Calculated properties

LDA gives NbNCl in Pmn21 (remark: doubtful: it includes the strain energy of another functional's geometry) a formation energy of -1.24 eV per atom.
PET-MAD-S 1.6 (machine-learned potential) predicts that SnC5 in P3m1 has a formation energy of 1.22 eV per atom.
LDA predicts that BeGeF4 in Pnma (remark: doubtful: it includes the strain energy of another functional's geometry) has a formation energy of -2.78 eV per atom.
r²SCAN predicts that ordered Hf0.5Ti0.5O2 in R-3m (remark: doubtful: it includes the strain energy of another functional's geometry) has a formation energy of -3.43 eV per atom. As measured, HfTiO4 (orthorhombic alpha-PbO2 type, disordered, Pbcn) has a formation enthalpy of -2034 kJ/mol (powder, 298 K, oxide-melt solution calorimetry with tabulated oxide enthalpies).
MACE-MPA-0 (machine-learned potential) predicts that ZrVCSi in R3m has a formation energy of -0.47 eV per atom.
GGA-PBEsol gives AlScO3 in C2/m a formation energy of -3.36 eV per atom.
SevenNet-l3i5 (machine-learned potential) predicts that Ta2Mo3C5 in P-6m2 has a formation energy of -0.15 eV per atom.
GGA-PBEsol predicts that CdZn2S3 in P3m1 has a formation energy of -0.72 eV per atom.
GGA-PBE gives Ga3PAs2 in P3m1 a formation energy of -0.37 eV per atom.
PW91 gives SnSi2 in P6/mmm a formation energy of 0.46 eV per atom.
revPBE gives rock-salt NbC in Fm-3m a formation energy of -0.62 eV per atom. Measurements on it find a formation enthalpy of -138.9 kJ/mol (298 K).
GGA-PBE predicts that Ag3Sn in Pm-3m has a formation energy of 0.00 eV per atom. Experimentally, Ag3Sn (Pmmn) has a formation enthalpy of -16.8 kJ/mol (298 K).
PBE+U predicts that EuFe6Al6 in Immm has a formation energy of -0.27 eV per atom.
PET-OMAD-S (machine-learned potential) predicts that CdHgZnSe3 in Imm2 has a formation energy of -0.47 eV per atom.
r²SCAN gives NbMo3C2N2 in Pm a formation energy of -0.43 eV per atom.
GGA-PBEsol predicts that BaNbMnSb2 in I-4m2 has a formation energy of -0.35 eV per atom.
SevenNet-0 (machine-learned potential) predicts that LiNbS2 in P-6m2 has a formation energy of -1.03 eV per atom.
LDA predicts that Ti2S in P-3m1 has a formation energy of -1.12 eV per atom.
LDA gives YSc2AlN4 in I-4m2 (remark: doubtful: it includes the strain energy of another functional's geometry) a formation energy of -1.92 eV per atom.
GGA-PBEsol predicts that SnHf3Se8 in P-4 has a formation energy of -0.75 eV per atom.
LDA gives ordered WS1.5Se0.5 in P-3m1 (remark: doubtful: it includes the strain energy of another functional's geometry) a formation energy of -0.92 eV per atom.
GGA-PBEsol predicts that Ag2Cu2Al3 in I4mm has a formation energy of -0.12 eV per atom.
GGA-PBE predicts that PbSi4C5 in R3m has a formation energy of 0.25 eV per atom.
r²SCAN predicts that KTiAsCl2 in P-6m2 (remark: doubtful: it includes the strain energy of another functional's geometry) has a formation energy of -1.42 eV per atom.
r²SCAN predicts that ScTaO4 in P-4m2 (remark: doubtful: it includes the strain energy of another functional's geometry) has a formation energy of -3.36 eV per atom.
MACE-MPA-0+D3(BJ) (machine-learned potential) gives ordered In0.5Ga0.5S in P3m1 a formation energy of -0.64 eV per atom.
LDA gives ordered In0.5Ga2.5P2 in R3m a formation energy of -0.27 eV per atom.
GGA-PBE gives Mg3InGaO6 in R3m a formation energy of -2.24 eV per atom.
GGA-PBEsol gives CsKMgSe2 in P-4m2 a formation energy of -0.84 eV per atom.
optB86b-vdW predicts that LuAP in R32 (remark: doubtful: it includes the strain energy of another functional's geometry) has a formation energy of -3.37 eV per atom.
SevenNet-0+D3(BJ) (machine-learned potential) gives glaserite-type K1.5Na0.5SeO4 in P-3m1 a formation energy of -1.51 eV per atom.
rev-vdW-DF2 gives germanium selenide in Ibam a formation energy of -0.15 eV per atom. Measurements on GeSe (Pnma) find a formation enthalpy of -50.3 kJ/mol (298.15 K).